Computed values

Crystal & Symmetry & Case & Theory & Remark & Result & measured \\
\hline
AuCu5 & P4/mmm & - & DFT (PBEsol) & - & bulk resistivity at room temperature 2.6 μΩ-cm & - \\
Cs2MgICl3 & Immm & - & EV93 & - & m_h* (harmonic average over directions) 1.484 m_e & - \\
InGaAsSb & I212121 & - & r2SCAN meta-GGA & - & ΔH_f -0.29 eV/atom & - \\
trigonal ordered Sn0.25Ge1.75C & P3m1, #156 & [11-20] axis strained uniaxially by -0.5% & PET-MAD-S 1.6 (machine-learned potential) & without LO-TO splitting & maximum zone-center phonon frequency (no LO-TO splitting) 707 cm⁻¹ & - \\
tetragonal WAg2Cu intermetallic & P4/mmm, #123 & - & DFT (PBEsol) & without LO-TO splitting & maximum zone-center phonon frequency (no LO-TO splitting) 206 cm⁻¹ & - \\
Mg3Zn2S5 & R-3m & - & HSE06 hybrid DFT & - & average volume per atom 17.1 Å³/atom & - \\
tetragonal zirconium monotelluride & P4/nmm, #129 & (001) plane strained biaxially by -1.2% & r2SCAN+D3(BJ) & - & a 3.731 Å; length of lattice vector c 7.103 Å; ρ 7.351 g/cm3; ⟨d_NN⟩ 2.921 Å; smallest first-neighbour distance of zirconium 2.921 Å; longest Zr bond length in the first coordination shell 3.196 Å & - \\
trigonal cesium mercury indium bromide (CsHgInBr6) & P312, #149 & in the CsHgInCl6 lattice & r2SCAN meta-GGA & - & calculated smallest valence-to-conduction band gap at the same k-point 3.047 eV & - \\
CaAg2In & Fm-3m & at 6 GPa & r2SCAN meta-GGA & - & a 6.819 Å; ρ 7.763 g/cm3; ⟨d_NN⟩ 2.953 Å; smallest first-neighbour distance of silver 2.953 Å; longest Ag bond length in the first coordination shell 2.953 Å; volumetric strain -7.662 % & - \\
tetragonal YNi2Cu4 intermetallic & I4/mmm, #139 & in the YNi2Zn4 lattice & HISS & - & calculated band gap E_g 0.00 eV & - \\
orthorhombic tellurium dioxide & Fdd2, #43 & under 10 GPa pressure & r2SCAN meta-GGA & without LO-TO splitting & maximum zone-center phonon frequency (no LO-TO splitting) 758 cm⁻¹ & TeO2 (alpha-TeO2 tetragonal, P41212) at ambient pressure: highest zone-centre phonon = 784 cm⁻¹ (single crystal, polarized Raman) \\
tetragonal MgLaGa2 intermetallic & P4/mmm, #123 & - & rev-vdW-DF2 & - & average volume per atom 23.2 Å³/atom & - \\
Sc4PAsBi2 & P2/m & +5.4% shear strain between [010] and [001] & DFT-LDA & - & calculated band gap E_g 0.00 eV & - \\
RbMgAsCl6 & P312 & - & r2SCAN meta-GGA & - & ρ 2.447 g/cm3; ⟨d_NN⟩ 2.594 Å; a 6.498 Å; length of lattice vector c 7.374 Å; As-site bond length averaged over the 6 nearest neighbours 2.510 Å & - \\
monoclinic gallium(II) selenide & C2/m, #12 & - & rev-vdW-DF2 & - & calculated band gap E_g 0.68 eV & GaSe (layered): band gap = 2.05 eV (300 K, direct) \\
trigonal ordered In0.25Ga0.75P & P3m1, #156 & - & r2SCAN meta-GGA & doubtful & orientationally averaged electronic relative permittivity ε_r,∞ 9.310; long-wavelength index of refraction (isotropic average) 3.051 & - \\
trigonal Hf2Nb2CN3 & P-3m1, #164 & - & SevenNet-0 (machine-learned potential) & - & Voigt–Reuss–Hill shear modulus 97.72 GPa; isotropic Young's modulus in the Voigt–Reuss–Hill (VRH) scheme 264.7 GPa; second-order elastic constant C11 425.6 GPa; second-order elastic constant C12 255.2 GPa; second-order elastic constant C13 227.6 GPa; second-order elastic constant C33 458.3 GPa & - \\
tetragonal Au2ZnGeS4 & I-42m, #121 & - & r2SCAN meta-GGA & - & average volume per atom 21.2 Å³/atom & - \\
rhombohedral yttrium scandium arsenide (YScAs2) & R-3m, #166 & - & DFT (PBEsol) & - & bulk modulus B_0 88 GPa & - \\
SrCO3 & R3m & -1% uniaxial strain along [1-100] & r2SCAN+D3(BJ)-ATM & - & average volume per atom 12.6 Å³/atom & unstrained SrCO3 (Pnma): volume = 12.84 Å³/atom (diffraction) \\
RuO2 & Pa-3 & - & DFT (PBEsol) & - & lowest zone-center optical phonon frequency (negative if imaginary) 219.1 cm⁻¹ & - \\
tetragonal ordered Mg0.5Hg0.5F2 & P4/mmm, #123 & - & HSE06 hybrid DFT & - & average volume per atom 12.2 Å³/atom & - \\
orthorhombic RuNO2F6 & Cmmm, #65 & under 6 GPa pressure & HSE06+D3(BJ) & - & average volume per atom 11.2 Å³/atom & - \\
monoclinic cesium sodium lithium fluoride (Cs2Na3LiF6) & C2, #5 & - & DFT-LDA & - & electron effective mass 0.50 m_e & - \\